1. PtNiGeSi (Pmn21, no. 31): LDA density of states within about 0.2 eV of the Fermi energy 0.283 states/eV per atom
2. PtCu3Sn4 (P2/m, no. 10), +2% biaxial strain parallel to (010): LDA atomic volume 18.7 A^3/atom
3. TlGaSeTe (Cm, no. 8): HSE06 calculated E_gap 0.52 eV
4. Hf3N2 (R3m, no. 160): PET-MAD-S 1.6 (machine-learned potential) atomic volume 13.8 A^3/atom
5. FeSeS (Pmn21, no. 31), +2.4% biaxial strain parallel to (100): PBEsol atomic volume 15.0 A^3/atom
6. TiPt2NiSi4 (Pm), -1% uniaxial strain along [010]: PBE calculated E_gap 0.00 eV
7. InGa2AlO6 (Cm): PBEsol calculated E_gap 2.26 eV
8. Bi4O4SeTe (C2/m, no. 12), uniaxial [001] strain of +3%, laterally clamped: MACE-MPA-0 (machine-learned potential) E(ε) − E(0) 7.780 meV/atom, uniaxial stress σ (positive in tension) 4.096 GPa
9. AuAlTeSe (P4/nmm, no. 129): PBE (remark: doubtful: it includes the strain energy of another functional's geometry) ΔE_f -0.15 eV per atom
10. KBiO2 (P63/mmc): PBE atomic volume 21.5 A^3/atom; vs experiment: KBiO2 (C2/c): volume 18.92 Å³/atom (diffraction)
11. Mn2PtNi (Pmmm): LDA (VWN) density of states within about 0.2 eV of the Fermi energy 0.739 states/eV per atom, avg. Fermi velocity v_F 3.471 10⁵ m/s, spin polarization P close to the Fermi level -28.59 %, highest spin magnetic moment among all atomic sites 3.500 Bohr magnetons
12. TiMn4Fe3O12 (Im-3): r²SCAN highest spin magnetic moment among all atomic sites 3.550 Bohr magnetons
13. HfSSe (P2/m, no. 10): PBE+D3(BJ) (remark: without LO-TO splitting) maximum zone-center phonon frequency (no LO-TO splitting) 310 cm⁻¹
14. Ge2Si (I-4m2, no. 119): Tersoff (force field) (remark: without LO-TO splitting) maximum zone-center phonon frequency (no LO-TO splitting) 441 cm⁻¹
15. ordered Zr0.75Hf0.25O2 (R-3m, no. 166), at p = 5 GPa: LDA calculated minimum direct band gap 3.687 eV
16. vacancy-ordered double perovskite Cs2PtBr6 (Fm-3m): PBEsol softest optical mode frequency at q = 0 (negative if unstable) 40.97 cm⁻¹, signed birefringence (n_ε − n_ω) 0.000
17. cubic perovskite PbSnO3, using the CaSnO3 cell parameters: RPBE (remark: doubtful) directional harmonic mean hole mass ⟨1/m_h*⟩⁻¹ 1.562 m₀
18. Zn2SSe (P3m1), +0.5% biaxial strain in the (0001) plane: r²SCAN calculated E_gap 2.08 eV
19. YLuO3 (P3m1, no. 156): PBE static dielectric constant κ 22.2
20. CoNiSi4 (R-3m, no. 166), -0.8% [0001] uniaxial strain: PBE atomic volume 13.0 A^3/atom
21. BN (P-6m2, no. 187), -1% [11-20] uniaxial strain: GFN1-xTB (tight binding) atomic volume 9.2 A^3/atom; vs experiment: unstrained BN (F-43m): volume 5.91 Å³/atom (diffraction)
22. Fe5Pt3Ni2 (P4/mmm, no. 123), -4.5% biaxial strain parallel to (100): PBEsol atomic volume 11.8 A^3/atom
23. SnSb2Se2Te2, sheet: HSE06@PBE calculated minimum direct band gap 0.849 eV
24. Co2Si-type Ni2Ge, -3% biaxial strain parallel to (100): PET-OMat-S (machine-learned potential) E(ε) − E(0) 13.96 meV/atom, mean in-plane stress σ_∥ (positive = tensile) -5.166 GPa